Simulation summary

Calculations on wurtzite AsGa with DFT-LDA yield a hole effective mass (harmonic mean over directions) of 0.081 m₀, a Voigt–Reuss–Hill shear modulus of 43.78 GPa, a VRH Young's modulus of 110.2 GPa, a single-crystal elastic constant C11 of 140.5 GPa and a single-crystal elastic constant C12 of 50.87 GPa. Measurements on AsGa (F-43m) find a shear modulus of 46.6 GPa. Measurements on AsGa (zinc blende, F-43m) find a hole mass of 0.5 m_e. Measurements on AsGa (zincblende, F-43m) find a Young's modulus of 120 GPa.

With CHGNet 0.3.0 (machine-learned potential), we obtain for B4AlSbAs4 (Cm) (+1.5% shear strain between [010] and [001]) a ΔE vs. the undeformed cell of 0.499 meV/atom and a τ of 0.629 GPa.

With GGA-PBEsol, we obtain for FeLa2BiO6 (R-3) a net spin moment of 0.50 Bohr magnetons per atom.

With PET-OMat-S+D3(BJ) (machine-learned potential), we obtain for BiSb₃Se₆ (R3m) ((0001) in-plane biaxial strain of -1.5%) a ΔE vs. the undeformed cell of 2.761 meV/atom and a direction-averaged in-plane stress σ_ip (positive for tension) of -1.062 GPa.

With GGA-PBEsol, we obtain for ScAuGe (P63mc) (+2% biaxial strain in the (11-20) plane) a cell volume per atom of 18.6 Å³ per atom. In the lab, unstrained ScAuGe (P63mc) shows a volume of 18.34 Å³/atom (diffraction).

With GGA-PBEsol, we obtain for La₄O₉Y₂ (C2/m) a calculated lowest direct band-gap energy E_dir of 3.911 eV.

Calculations on AgGaTe₂ (R3m) with rev-vdW-DF2 yield a formation energy per atom of 0.01 eV/atom. Measurements on AgGaTe2 (I-42d) find a formation enthalpy of -140.2 kJ/mol.

Calculations on NbPtNi (Imm2) (on the lattice of VPtNi) with RPBE yield an average DOS within approximately ±0.2 eV of the Fermi level of 0.646 states/eV per atom and a mean Fermi velocity ⟨v_F⟩ of 4.830 10⁵ m/s.

With r2SCAN+rVV10, we obtain for an atomically thin sheet of HfSe₈Sn₂Zr an ionization potential (IP) of 6.18 eV.

With HSE, we obtain for GeO₄Ti (F4̄3m) a calculated band gap of 5.92 eV.

Calculations on AgLuTe₂ (I4/mcm) with GGA-PBEsol yield a formation energy per atom of -0.55 eV/atom.

With rev-vdW-DF2, we obtain for TaW3S8 (Imm2) a calculated band gap of 0.00 eV.

With LDA (VWN), we obtain for ordered Ta₀.₈Nb₀.₂C (R3̄m) (-1% [0001] uniaxial strain) an average DOS within approximately ±0.2 eV of the Fermi level of 0.357 states/eV per atom.

With GGA-PBEsol, we obtain for CdMg₂O₆Zn₃ (Cm) (+3% [010] uniaxial strain) a cell length a of 11.92 Å, a b of 3.401 Å, a cell parameter along the c axis of 7.721 Å, a density of 4.974 g cm⁻³, a mean distance to the closest neighbouring atom of 1.992 Å and a shortest bond length from Cd to its first coordination sphere of 2.160 Å.

Calculations on ordered CdS₀.₅Te₀.₅ (P3m1) (P3m1 atomic arrangement with 38% mixed pairs) with PBE+D3(BJ) yield a cell volume per atom of 29.2 Å³ per atom.

Calculations on MgCdZnO3 (Cm) (+1.5% biaxial strain in the (001) plane, other dimensions held) with rSCAN yield a calculated band gap of 1.18 eV.

With PET-OMat-S (machine-learned potential), we obtain for ZrTiO4 (I-4m2) (+4.5% biaxial strain in the (001) plane) a ΔE vs. the undeformed cell of 41.45 meV/atom and a direction-averaged in-plane stress σ_ip (positive for tension) of 10.94 GPa.

With GW (G₀W₀@PBE), we obtain for AlGa₂InO₆ (R3) a calculated band gap of 4.41 eV.

Calculations on Zr3Co3C5 (P63/mmc) with GGA-PBE yield a formation energy per atom of -0.36 eV/atom.

Calculations on K₂Mn₃Na₂O₆ (P1̄) with r²SCAN yield a net spin moment of 0.00 Bohr magnetons per atom.

With GGA-PBEsol, we obtain for Ge₇SiSn₄ (P3m1) ([0001]–[112̄0] shear strain: +0.75%) a ΔE vs. the undeformed cell of 0.132 meV/atom and a τ of 0.215 GPa.

With DFT-LDA, we obtain for GeSi7 (R3m) (-4.5% biaxial strain in the (0001) plane, other dimensions held) a direction-averaged in-plane stress σ_ip (positive for tension) of -12.65 GPa.

With GGA-PBE, we obtain for SnGeO3 (Cm) a hole effective mass (harmonic mean over directions) of 0.794 m₀.

Calculations on rutile-type F₂Ni with GGA-PBEsol (remark: doubtful) yield a calculated band gap of 1.09 eV. Measurements on it find a band gap of 9.0 eV.